DFT results

Calculations on PbSiGe2 in Pmm2 (uniaxially strained by +3% along [100]) with LAK yield an elastic strain energy of 6.758 meV/atom and an applied uniaxial stress (σ > 0 for tension) of 2.584 GPa.
Calculations on Co3Ir in Pmm2 ((001) in-plane biaxial strain of +3%, no out-of-plane cell relaxation) with GGA-PBE yield a net magnetic moment μ of 1.38 μB/atom.
Calculations on RuTa3O8 in R-3 with SevenNet-0 (machine-learned potential) yield a lowest zone-centre optic mode frequency (negative when imaginary) of -74.25 cm^-1.
With GW (G0W0@PBE), we obtain for zinc-blende GaN in F-43m a calculated minimum vertical band gap of 2.426 eV. In experiments on it, the band gap is 3.28 eV.
With GGA-PBEsol, we obtain for CoNi2Si6 in Immm ((001) in-plane biaxial strain of +2.25%, no out-of-plane cell relaxation) an average distance from each atom to its closest neighbor of 2.331 angstrom, a minimum distance from Si to its nearest neighbors of 2.319 angstrom and a longest center-to-vertex distance in the Si coordination polyhedron of 2.363 angstrom.
Calculations on Fe5Co2Pt2Ni in P4/mmm (uniaxially strained by +2% along [110]) with SevenNet-l3i5 (machine-learned potential) (remark: doubtful: it relaxed to a cell whose proportions differ from the given one's by over 8%) yield an elastic strain energy of 0.776 meV/atom and an applied uniaxial stress (σ > 0 for tension) of 1.016 GPa.
Calculations on Sm5Ni17Si8 in Amm2 with GGA-PBE yield a mean atomic volume of 14.4 Å^3/atom.
With LDA, we obtain for ordered Mg0.4Zn0.6O in Imm2 ((001)-plane biaxial strain: -2.25%) (remark: doubtful) a hole conductivity effective mass (directional harmonic mean) of 0.784 m_0.
With GW (G0W0@PBE), we obtain for ordered AlP0.25As0.75 in Pmm2 ((001)-plane biaxial strain: +3%) a calculated minimum vertical band gap of 1.712 eV.
With GGA-PBEsol, we obtain for wurtzite magnesium telluride in P6_3mc ((0001)-plane biaxial strain: +2%) a calculated minimum vertical band gap of 2.204 eV. In the lab, unstrained MgTe (β, wurtzite, P63mc) shows a band gap of 3.49 eV (direct).
With r²SCAN+rVV10, we obtain for LiO (lithium peroxide) in P-62m a calculated minimum vertical band gap of 3.556 eV. As measured, LiO (P63/mmc) has an optical gap of 3.0 eV (powder, 295 K, UV/Vis diffuse reflectance).
With MACE-MPA-0 (machine-learned potential), we obtain for Mg4HfZrO8 in C2/m a formation energy from the elements of -3.12 eV per atom.
With PET-MAD-S 1.6 (machine-learned potential), we obtain for TeMoO6 in P4mm an elastic stiffness coefficient c44 of 65.42 GPa, a Voigt-Reuss-Hill Poisson ratio ν_VRH of 0.241, a polycrystalline longitudinal sound velocity of 8.271 km s⁻¹, an aggregate shear-wave velocity VS of 4.831 km s⁻¹ and a Debye temperature derived from elastic moduli of 666.4 K.
With GGA-PBEsol, we obtain for AlZrCN in P4/mmm ((001)-plane biaxial strain: -1.5%) a mean atomic volume of 10.8 Å^3/atom.
With GGA-PBEsol, we obtain for GeSiO4 in Cmmm (+3% biaxial strain in the (001) plane) a mean atomic volume of 9.0 Å^3/atom.
With Stillinger-Weber (force field), we obtain for Zn2SeTe in R3m (-3% biaxial strain in the (0001) plane, other dimensions held) (remark: without LO-TO splitting) a highest phonon wavenumber at q = 0 (without LO–TO splitting) of 333 cm^-1.
Calculations on ordered InP0.4As0.6 in Imm2 ((010) in-plane biaxial strain of +1.5%, no out-of-plane cell relaxation) with GGA-PBEsol yield an elastic strain energy of 4.528 meV/atom and an average in-plane stress (tensile positive) of 2.011 GPa.
With LAK, we obtain for CoRu in Cmme a D(E) averaged from about 0.2 eV below to about 0.2 eV above EF of 1.005 states/eV per atom, a Fermi velocity averaged over the Fermi surface of 4.256 10⁵ m/s, a spin polarization near EF of -27.13 % and a maximum local spin moment of 2.157 μB.
Calculations on GaBNP in Cm (on the lattice of AlBNP) with GGA-PBEsol yield a calculated E_gap of 0.00 eV.
With GGA-PBEsol, we obtain for PtNiGeSi in Pmc21 (+1% uniaxial strain along [001]) a D(E) averaged from about 0.2 eV below to about 0.2 eV above EF of 0.240 states/eV per atom, an elastic strain energy of 0.676 meV/atom and an applied uniaxial stress (σ > 0 for tension) of 1.736 GPa.
With r²SCAN, we obtain for CdCoAs2O7 in C2/c a net magnetic moment μ of 0.00 μB/atom.
Calculations on magnetite (iron(II,III) oxide) ((001)-plane biaxial strain: +1.6%) with GGA-PBE yield a D(E) averaged from about 0.4 eV below to about 0.4 eV above EF of 0.495 states/eV per atom and a maximum local spin moment of 3.525 μB. When unstrained Fe3O4 (Fd-3m) is measured, the ordered moment is 3.7 μB (powder, for Fe, 298 K, B (octahedral) site, room temperature uncertain).
Calculations on Li2TaNbO6 in R3 (R3 order with 40% unlike pairs) with MACE-MPA-0 (machine-learned potential) yield a formation energy from the elements of -2.66 eV per atom.
With GGA-PBE, we obtain for Nb in Fm-3m a D(E) averaged from about 0.2 eV below to about 0.2 eV above EF of 1.495 states/eV per atom and a Fermi velocity averaged over the Fermi surface of 5.106 10⁵ m/s.
With r²SCAN+rVV10, we obtain for 1T-titanium disulfide (remark: without LO-TO splitting) a highest phonon wavenumber at q = 0 (without LO–TO splitting) of 380 cm^-1.
With GGA-PBEsol, we obtain for CdGa2S4 (cadmium thiogallate) in Fd-3m a formation energy from the elements of -0.61 eV per atom.
With GGA-PBE, we obtain for InScO3 in P6_3/mmc a me* of 0.30 m_0.
Calculations on RuPdSi2 in P2_1 with GGA-PBEsol yield a mean atomic volume of 13.1 Å^3/atom.
Calculations on Hf3Nb5N8 in Fmm2 with GGA-PBE (remark: doubtful: the average over energy may be far from the value at the Fermi level itself, and can even change the other way) yield a D(E) averaged from about 0.4 eV below to about 0.4 eV above EF of 0.333 states/eV per atom.
Calculations on Cd3MnAs2I2 in P3m1 (+2% uniaxial strain along [1-100]) with GGA-PBEsol yield a cell length a of 4.515 angstrom, a cell length c of 14.78 angstrom, a mass density of 5.148 g/cm^3, an average distance from each atom to its closest neighbor of 2.614 angstrom, a minimum distance from As to its nearest neighbors of 2.398 angstrom and a longest center-to-vertex distance in the As coordination polyhedron of 2.591 angstrom.
Calculations on Ruddlesden-Popper Ba3Zr2S7 in I4/mmm with GGA-PBEsol yield a cell length a of 4.958 angstrom, a cell length c of 25.35 angstrom, a mass density of 4.365 g/cm^3 and an average distance from each atom to its closest neighbor of 2.668 angstrom. Measurements on Ba3Zr2S7 (I4/mmm) find a = 4.998, c = 25.502 Å (295 K, diffraction).
With GGA-PBE, we obtain for Cu2CdSiTe4 in I-42m (pressure: 4 GPa) a calculated minimum vertical band gap of 0.629 eV.